First-principles data

Ba₂B₁₀O₁₇ (#2) was studied in LAK, where its lattice constant a equals 6.740 Å, its lattice constant b equals 9.928 Å, its lattice constant c equals 10.077 Å, its cell angle α equals 76.67 degrees, its cell angle β equals 83.10 degrees and its cell angle γ equals 73.35 degrees. KBOC (#160) was studied in r2SCAN meta-GGA, where its lattice constant a equals 10.073 Å and its lattice constant c equals 8.860 Å. Experimentally, it has a = 10.062, c = 8.836 Å (X-ray diffraction). Pr₂Te₄O₁₁ (#15) was studied in r2SCAN meta-GGA, where its lattice constant a equals 12.756 Å, its lattice constant b equals 5.283 Å, its lattice constant c equals 16.475 Å and its cell angle β equals 105.44 degrees. Within r2SCAN+rVV10, cobalt thiophosphate (#12) is found to have a lattice constant a of 5.870 Å, a lattice constant b of 10.209 Å, a lattice constant c of 6.615 Å and a cell angle β of 107.44 degrees. Experimentally, it has a = 5.901 Å (on the paper's own axes). cubanite (CuFe₂S₃) was studied in PBE0, where its lattice constant a equals 6.307 Å, its lattice constant b equals 11.215 Å and its lattice constant c equals 6.539 Å. When CuFe2S3 (Pnma) is measured, a = 6.22, b = 11.1, c = 6.46 Å (diffraction, on the paper's own axes). molybdenum(V) fluoride (#12) was studied in B3LYP (remark: it relaxed far from the starting structure), where its lattice constant a equals 11.383 Å, its lattice constant b equals 15.086 Å, its lattice constant c equals 8.874 Å and its cell angle β equals 85.51 degrees. Experiment gives it a = 9.65, b = 14.245, c = 5.31 Å (293 K, powder XRD, on the paper's own axes). Within HSE06 hybrid DFT, half-Heusler LuPtBi is found to have a lattice constant a of 6.621 Å. When it is measured, a = 6.586 Å (295 K, powder X-ray diffraction refinement). Within r2SCAN meta-GGA, LiSrAlF6 (P-31c) is found to have a lattice constant a of 5.059 Å and a lattice constant c of 10.291 Å. In experiments on it, a = 5.084, c = 10.21 Å (LiCaAlF6 type). Ta (Im-3m) was studied in B3LYP, where its lattice constant a equals 3.331 Å. As measured, it has a = 3.3 Å (bcc, 298 K). Within optB86b-vdW, IrGe (#62) is found to have a lattice constant a of 5.579 Å, a lattice constant b of 3.601 Å and a lattice constant c of 6.276 Å. Experiment gives IrGe (Pnma) a = 5.611, b = 3.49, c = 6.281 Å (diffraction, on the paper's own axes). Within revPBE, Hg₃AsS₄Br (#186) (remark: it relaxed far from the starting structure) is found to have a lattice constant a of 7.598 Å and a lattice constant c of 14.400 Å. In experiments on Hg3AsS4Br (P63mc), a = 7.43, c = 9.364 Å (hexagonal). Within RPBE, inverse spinel ferrous orthotitanate (#74) is found to have a lattice constant a of 5.939 Å, a lattice constant b of 6.065 Å and a lattice constant c of 8.701 Å. PbFCl-type bismuth(III) oxybromide was studied in SCAN, where its lattice constant a equals 3.920 Å and its lattice constant c equals 8.456 Å. Measurements on it find a = 3.928, c = 8.116 Å (tetragonal). Within vdW-DF3-opt2, Ba₂B₆O₉(OH)₄ (#4) is found to have a lattice constant a of 6.805 Å, a lattice constant b of 8.719 Å, a lattice constant c of 8.428 Å and a cell angle β of 100.73 degrees. α-quartz-type GaAsO4 (P3121) was studied in rev-vdW-DF2, where its lattice constant a equals 4.990 Å and its lattice constant c equals 11.518 Å. When it is measured, a = 5 Å (low quartz type). Cs₂AgF₄ (#64) was studied in DFT (PBE), where its lattice constant a equals 14.439 Å, its lattice constant b equals 6.634 Å and its lattice constant c equals 6.634 Å.